Simulation summary

compound	symmetry	system	method	mean atomic volume [Å^3/atom]	expt.
AuAg3Ca4Sb4	Imm2	-	LDA	23.5	-
VMoS4	P2/m	-	rVV10	18.0	-
HgCd3S2Te2	R3m	-	Stillinger-Weber (force field)	29.1	-
TiZrMg2	P4mm	-	HSE06	21.4	-
HgCdSr4As4	Cm	+0.5% equibiaxial strain in (001)	r²SCAN	29.1	-
In5GaAs3Bi3	P3m1	-	PET-MAD-S 1.6 (machine-learned potential)	32.2	-
SbO2At	Cmcm	+2% equibiaxial strain in (001)	rVV10	22.3	-
B2 GaCo	Pm-3m	-	LDA	11.3	volume 11.92 Å³/atom (diffraction)
defect chalcopyrite Ga2MnSe4	-	-3.6% equibiaxial strain in (001)	LDA	22.4	unstrained Ga2MnSe4 (I-4): volume 24.76 Å³/atom (diffraction)
NaAg2YCl6	R-3	-	TM	24.9	-
GaN	-	under uniaxial strain of -1.2% in the [11-20] direction	rMS-RPBEl	11.5	unstrained GaN (P63mc): volume 11.52 Å³/atom (diffraction)
SnPb3MgTe5	R3m	-	PET-OMAD-S (machine-learned potential)	31.4	-
GaNiTa	F-43m	-1% equibiaxial strain in (001)	MS-PBEl	15.1	-
MoW2GeC4	P3m1	-	r²SCAN	12.6	-
Hf2AlN MAX phase	P63/mmc	-	PET-OMat-S (machine-learned potential)	15.8	-
Tl2SeSO5	P1	-	PBEsol	18.8	-